{"compound": "Hg2Ti3Zr3", "space_group": "R32", "system": "+1% isotropic strain within the (10-10) plane", "method": "PET-OMat-S (machine-learned potential)", "volume [Å³ per atom]": 20.1}
{"compound": "Ag3Cu3Sn2", "space_group": "Pmm2", "method": "PET-OMAD-S (machine-learned potential)", "volume [Å³ per atom]": 16.1}
{"compound": "3R-WS2", "space_group": "R3m", "system": "+1.6% uniaxial strain parallel to [11-20]", "method": "PBE+D3(BJ)", "energy relative to the unstrained cell [meV/atom]": 3.071, "uniaxial stress, positive in tension [GPa]": 3.578}
{"compound": "rock-salt NaH", "measured": "volume 14.53 Å³/atom (diffraction)", "method": "PET-MAD-S 1.6 (machine-learned potential)", "volume [Å³ per atom]": 13.7}